When perovskite KNiF3 in Pm-3m is calculated with HSEsol, the a-axis length is 3.969 Å. When KNiF3 (Pm-3m) is measured, a = 4.01 Å (perovskite). When shandite-type Co3Sn2S2 is calculated with r2SCAN meta-GGA, the a-axis length is 5.362 Å and the lattice constant c is 13.012 Å. Measurements on Co3Sn2S2 (R-3m) find a = 5.361 Å (rhombohedral, 180 K). When Co2TiGa in Fm-3m is calculated with HSE06+D3, the a-axis length is 5.782 Å. Experimentally, it has a = 5.85 Å (Heusler). When Mn5Si3-type Zr5Si3 in P63/mcm is calculated with HSE06+D3, the a-axis length is 7.860 Å and the lattice constant c is 5.449 Å. Measurements on it find a = 7.87, c = 5.547 Å (Mn5Si3 type). We ran r2SCAN+rVV10 on CuF in F-43m and found that its a-axis length is 4.754 Å. When antifluorite Li2Se is calculated with r2SCAN meta-GGA, the a-axis length is 5.985 Å. When Li2Se (Fm-3m) is measured, a = 5.999 Å (293 K, powder X-ray diffraction). When CdCl2-type NiCl2 in R-3m is calculated with revTPSS (remark: it relaxed far from the starting structure), the a-axis length is 3.459 Å and the lattice constant c is 21.732 Å. Experimentally, it has a = 3.465, c = 17.304 Å (single crystal, single-crystal X-ray diffraction). We ran revPBE on the thallium copper niobium selenide Tl3CuNb2Se12 in P21/c (remark: it relaxed far from the starting structure) and found that its a-axis length is 10.716 Å, its lattice parameter b is 17.346 Å, its lattice constant c is 18.836 Å and its β angle is 123.15 degrees. We ran B3LYP on LiIO3 in P63 and found that its a-axis length is 5.548 Å and its lattice constant c is 5.315 Å. When it is measured, a = 5.48, c = 5.17 Å (E2_3). We ran rVV10 on α-MgH2 in P42/mnm and found that its a-axis length is 4.506 Å and its lattice constant c is 3.000 Å. Measurements on it find a = 4.518, c = 3.023 Å (300 K, synchrotron powder XRD). We ran optB86b-vdW on berthierite (FeSb2S4) in Pnma and found that its a-axis length is 11.179 Å, its lattice parameter b is 3.626 Å and its lattice constant c is 13.565 Å. Measurements on it find a = 11.401, b = 3.758, c = 14.148 Å (diffraction, on the paper's own axes). We ran MS2 on zircon-type LuPO4 in I41/amd and found that its a-axis length is 6.810 Å and its lattice constant c is 5.940 Å. When it is measured, a = 6.783, c = 5.947 Å (diffraction). When cubic Sc2O3 is calculated with RPBE, the a-axis length is 9.979 Å. In the lab, it shows a = 9.845 Å (cubic). When argyrodite-type Ag7AsS6 is calculated with DFT (PBE), the a-axis length is 10.630 Å. When it is measured, a = 10.475 Å (diffraction). When omeiite (OsAs2) in Pnnm is calculated with DFT-LDA, the a-axis length is 5.389 Å, the lattice parameter b is 6.151 Å and the lattice constant c is 2.992 Å. Measurements on OsAs2 (Pnnm) find a = 5.406, b = 6.175, c = 2.994 Å (298 K, diffraction, on the paper's own axes). When BiSeI in Pnma is calculated with vdW-DF2, the a-axis length is 9.283 Å, the lattice parameter b is 4.427 Å and the lattice constant c is 11.329 Å. Experiment gives it a = 8.697, b = 4.221, c = 10.574 Å (293 K, diffraction, on the paper's own axes).